{"formula": "BaNi(CO3)2", "sg": "P-31c", "xc": "r2SCAN", "highest magnetic moment on any atom [μ_B]": 1.69, "magnetisation μ0M [T]": 0.00, "energy gain of the FM state over the most stable alternative spin configuration [meV per magnetic atom]": -4}
{"formula": "Ti2NiPd", "sg": "Pmm2", "xc": "r2SCAN", "remark": "the magnetic order is undecided", "highest magnetic moment on any atom [μ_B]": 0.28, "magnetisation μ0M [T]": 0.00, "abs(P(EF)) [%]": 0.0, "energy gain of the FM state over the most stable alternative spin configuration [meV per magnetic atom]": -0.9}
{"formula": "Ca2V3O7", "sg": "P1", "xc": "r2SCAN+U", "highest magnetic moment on any atom [μ_B]": 1.48, "magnetisation μ0M [T]": 0.39, "energy gain of the FM state over the most stable alternative spin configuration [meV per magnetic atom]": 7}
{"formula": "Nb2FeB2", "sg": "P4/mbm", "xc": "r2SCAN", "highest magnetic moment on any atom [μ_B]": 2.34, "magnetisation μ0M [T]": 0.00, "abs(P(EF)) [%]": 0.0, "energy gain of the FM state over the most stable alternative spin configuration [meV per magnetic atom]": -50}
{"formula": "MgV2O5", "sg": "Cmcm", "xc": "r2SCAN+U+rVV10", "highest magnetic moment on any atom [μ_B]": 0.70, "magnetisation μ0M [T]": 0.00, "energy gain of the FM state over the most stable alternative spin configuration [meV per magnetic atom]": -3}
{"formula": "BaNiSiO4", "sg": "Pna21", "xc": "r2SCAN+U", "highest magnetic moment on any atom [μ_B]": 1.67, "magnetisation μ0M [T]": 0.00, "energy gain of the FM state over the most stable alternative spin configuration [meV per magnetic atom]": -9}
{"formula": "manganese(II) metavanadate (MnV2O6)", "sg": "P42/mnm", "xc": "r2SCAN", "highest magnetic moment on any atom [μ_B]": 2.72, "magnetisation μ0M [T]": 0.67, "abs(P(EF)) [%]": 100, "energy gain of the FM state over the most stable alternative spin configuration [meV per magnetic atom]": 7}
{"formula": "CoFe3Al2O8", "sg": "P2221", "xc": "r2SCAN+U", "highest magnetic moment on any atom [μ_B]": 3.79, "magnetisation μ0M [T]": 0.25, "energy gain of the FM state over the most stable alternative spin configuration [meV per magnetic atom]": -105}
{"formula": "Li2NiMoO4", "sg": "P2/c", "xc": "r2SCAN+U", "highest magnetic moment on any atom [μ_B]": 1.66, "magnetisation μ0M [T]": 0.00, "energy gain of the FM state over the most stable alternative spin configuration [meV per magnetic atom]": -34.1}
{"formula": "Cr5Te8", "sg": "P2/m", "xc": "r2SCAN", "highest magnetic moment on any atom [μ_B]": 3.53, "magnetisation μ0M [T]": 0.50, "abs(P(EF)) [%]": 49, "energy gain of the FM state over the most stable alternative spin configuration [meV per magnetic atom]": 39, "observed": "CrTe1.6 (alloy, C2/m): saturation moment per atom 0.9231 μB (saturation magnetization)"}
{"formula": "ReClF4", "sg": "Cm", "xc": "r2SCAN+rVV10", "highest magnetic moment on any atom [μ_B]": 0.83, "magnetisation μ0M [T]": 0.00, "energy gain of the FM state over the most stable alternative spin configuration [meV per magnetic atom]": -47}
{"formula": "Sr3Mn2O8", "sg": "R-3m", "xc": "r2SCAN+U", "highest magnetic moment on any atom [μ_B]": 1.52, "magnetisation μ0M [T]": 0.00, "energy gain of the FM state over the most stable alternative spin configuration [meV per magnetic atom]": -4}
{"formula": "Fe7Zn", "sg": "Im-3m", "xc": "r2SCAN", "highest magnetic moment on any atom [μ_B]": 2.73, "magnetisation μ0M [T]": 2.20, "abs(P(EF)) [%]": 34, "energy gain of the FM state over the most stable alternative spin configuration [meV per magnetic atom]": 149}
{"formula": "terbium chromate(V) (TbCrO4)", "sg": "I41/amd", "xc": "r2SCAN+U", "remark": "4f moments left out", "highest magnetic moment on any atom [μ_B]": 0.80, "magnetisation μ0M [T]": 0.15, "energy gain of the FM state over the most stable alternative spin configuration [meV per magnetic atom]": 5, "observed": "TbCrO4 (I41/a): ordered moment 8.97 μB (for Tb, 2 K, neutron powder diffraction)"}
{"formula": "dimanganese silicate (Mn2SiO4)", "sg": "Fddd", "xc": "r2SCAN+U", "highest magnetic moment on any atom [μ_B]": 4.15, "magnetisation μ0M [T]": 0.00, "energy gain of the FM state over the most stable alternative spin configuration [meV per magnetic atom]": -37, "observed": "Mn2SiO4 (tephroite, Pnma): ordered moment 4.33 μB (single crystal, for Mn, 20 K, M2 site, antiferromagnetic component, in applied magnetic field, polarized neutron diffraction)"}
{"formula": "UAsP", "sg": "P4/nmm", "xc": "r2SCAN", "highest magnetic moment on any atom [μ_B]": 1.80, "magnetisation μ0M [T]": 0.00, "abs(P(EF)) [%]": 0.0, "energy gain of the FM state over the most stable alternative spin configuration [meV per magnetic atom]": -10}
{"formula": "LuCo4Cd", "sg": "F-43m", "xc": "r2SCAN", "highest magnetic moment on any atom [μ_B]": 1.81, "magnetisation μ0M [T]": 0.85, "abs(P(EF)) [%]": 51, "energy gain of the FM state over the most stable alternative spin configuration [meV per magnetic atom]": 61}
{"formula": "CrO(OH)", "sg": "Pmn21", "xc": "HSE06", "highest magnetic moment on any atom [μ_B]": 2.43, "magnetisation μ0M [T]": 0.00, "energy gain of the FM state over the most stable alternative spin configuration [meV per magnetic atom]": -7}
{"formula": "triiron carbide (Fe3C)", "sg": "P6322", "xc": "r2SCAN", "highest magnetic moment on any atom [μ_B]": 2.31, "magnetisation μ0M [T]": 2.00, "abs(P(EF)) [%]": 45, "energy gain of the FM state over the most stable alternative spin configuration [meV per magnetic atom]": 27, "observed": "Fe3C (cementite, Pnma): saturation magnetisation 1.24 T"}
{"formula": "LiVO2", "sg": "I41/amd", "xc": "r2SCAN+U", "highest magnetic moment on any atom [μ_B]": 1.51, "magnetisation μ0M [T]": 0.00}
{"formula": "CoMnRhS4", "sg": "Imma", "xc": "r2SCAN", "highest magnetic moment on any atom [μ_B]": 3.98, "magnetisation μ0M [T]": 0.00, "energy gain of the FM state over the most stable alternative spin configuration [meV per magnetic atom]": -62}
{"formula": "CsRuBr6", "sg": "F-43m", "xc": "r2SCAN", "highest magnetic moment on any atom [μ_B]": 1.89, "magnetisation μ0M [T]": 0.00, "energy gain of the FM state over the most stable alternative spin configuration [meV per magnetic atom]": -11}
{"formula": "USbSe", "sg": "P4/nmm", "xc": "r2SCAN", "remark": "the magnetic order is undecided", "highest magnetic moment on any atom [μ_B]": 2.60, "magnetisation μ0M [T]": 0.41, "abs(P(EF)) [%]": 63, "energy gain of the FM state over the most stable alternative spin configuration [meV per magnetic atom]": 3, "observed": "ordered moment 1.5 μB (ZrSiS type, for U), saturation moment per atom 0.56 μB (5 K, spontaneous moment from easy-axis magnetisation)"}
{"formula": "La2Mn2O3Se2", "sg": "I4/mmm", "xc": "PBE", "highest magnetic moment on any atom [μ_B]": 3.70, "magnetisation μ0M [T]": 0.00, "energy gain of the FM state over the most stable alternative spin configuration [meV per magnetic atom]": -264, "observed": "ordered moment 4.223 μB (for Mn, 12 K, time-of-flight neutron powder diffraction)"}
{"formula": "Co3Fe3O8", "sg": "R-3m", "xc": "r2SCAN", "highest magnetic moment on any atom [μ_B]": 3.86, "magnetisation μ0M [T]": 0.73, "abs(P(EF)) [%]": 6, "energy gain of the FM state over the most stable alternative spin configuration [meV per magnetic atom]": -142}
{"formula": "LaGd(NH2)6", "sg": "R-3", "xc": "r2SCAN+rVV10", "remark": "the magnetic order is undecided", "highest magnetic moment on any atom [μ_B]": 6.91, "magnetisation μ0M [T]": 0.42, "energy gain of the FM state over the most stable alternative spin configuration [meV per magnetic atom]": 0.0}
{"formula": "CoCrF5", "sg": "C2/c", "xc": "r2SCAN+U", "highest magnetic moment on any atom [μ_B]": 2.60, "magnetisation μ0M [T]": 0.00, "energy gain of the FM state over the most stable alternative spin configuration [meV per magnetic atom]": -9}
{"formula": "RbMnO2", "sg": "P21/c", "xc": "r2SCAN+U+rVV10", "remark": "the magnetic order is undecided", "highest magnetic moment on any atom [μ_B]": 3.43, "magnetisation μ0M [T]": 0.86, "energy gain of the FM state over the most stable alternative spin configuration [meV per magnetic atom]": 0.0}
{"formula": "CaMn2Ga2", "sg": "C2/m", "xc": "r2SCAN", "highest magnetic moment on any atom [μ_B]": 3.83, "magnetisation μ0M [T]": 0.00, "abs(P(EF)) [%]": 0.0, "energy gain of the FM state over the most stable alternative spin configuration [meV per magnetic atom]": -129.6}
{"formula": "BeMnSiO4", "sg": "Cc", "xc": "r2SCAN+U", "highest magnetic moment on any atom [μ_B]": 4.14, "magnetisation μ0M [T]": 0.00, "energy gain of the FM state over the most stable alternative spin configuration [meV per magnetic atom]": -3.3}
{"formula": "Cs2CuHgO3", "sg": "Imma", "xc": "r2SCAN", "highest magnetic moment on any atom [μ_B]": 0.06, "magnetisation μ0M [T]": 0.01, "abs(P(EF)) [%]": 3}
{"formula": "Co5Se4", "sg": "P4mm", "xc": "r2SCAN", "highest magnetic moment on any atom [μ_B]": 2.02, "magnetisation μ0M [T]": 0.00, "abs(P(EF)) [%]": 0.0, "energy gain of the FM state over the most stable alternative spin configuration [meV per magnetic atom]": -9.1}